formula  space group  system  theory  remark  result  lab value
trigonal Cl6 K1 Y1 Zn1  P312  -  PET-OMat-S (machine-learned potential)  -  c44 5.57 GPa; VRH Poisson's ratio 0.323; longitudinal wave velocity of the polycrystalline aggregate 3.120 km/s; vt (polycrystal) 1.595 km/s; θD^el 170.6 K  -
SiBi3O7  C2221  -  GGA-PBEsol  -  formation energy from the elements -1.57 eV per atom  -
monoclinic Al1 Ga3 Se1 Te3  Cm  +1% biaxial strain in the (001) plane  PBE0  -  theoretical minimum direct band gap 1.933 eV  -
TaWB  P4/mbm  -  HSE  -  DOS within ~0.4 eV of EF 0.308 states/eV per atom; shear modulus (VRH average) 197.4 GPa; E_VRH 486.6 GPa; c11 578.8 GPa; c12 127.3 GPa; c13 198.0 GPa  -
Bi2InS4I  C2/m  +3% biaxial strain in the (001) plane, other dimensions held  GGA-PBEsol  -  harmonic mean of the directional hole effective masses 0.822 m_e; E(ε) − E(0) 13.11 meV atom⁻¹; ⟨σ∥⟩ (tension positive) 2.514 GPa  -
cubic At1 Hg1  Fm-3m  -  PBEsol+SOC  -  volume per atom 34.4 Å^3/atom  -
hexagonal B2 Cl3 I3  P-6  -  PET-OMAD-S+D3(BJ) (machine-learned potential)  without LO-TO splitting  highest phonon wavenumber at q = 0 (without LO–TO splitting) 921 1/cm  -
Ca3SiO  Pnma  -  HSE  -  theoretical bandgap 0.65 eV  band gap = 0.87 eV (powder, diffuse reflectance)
rhombohedral Au1 In1 S1 Te1  R3m  -  PET-OMat-S (machine-learned potential)  -  bulk modulus B 46 GPa  -
rhombohedral Au1 In1 O2  R-3m  -  DFT-LDA  -  lowest Γ-point phonon frequency excluding acoustic modes (imaginary reported as negative) 92.78 1/cm  -
orthorhombic Ni2 Rh4 Ta1 W1  Amm2  -  r²SCAN  -  volume per atom 13.5 Å^3/atom  -
CaFeTeO6  P312  spins 120° spiral  LDA+U  doubtful  ΔE vs. the FM-start solution 3.854 meV per Fe atom  -
TaIr2  P6422  -  WC  -  DOS within ~0.2 eV of EF 0.941 states/eV per atom  -
cubic Co1 Sn1  Pm-3m  on the lattice of CoAl  vdW-DF-cx  doubtful  largest local spin magnetic moment μ_spin 0.000 μB  -
In3Te4  R-3m  -1.6% uniaxial strain along [1-100]  r2SCAN+D3(BJ)  -  average transverse strain 0.503 %  -
rhombohedral As1 S3 Sb3  R-3m  +1.5% biaxial strain in the (0001) plane  rev-vdW-DF2  -  theoretical bandgap 0.00 eV  -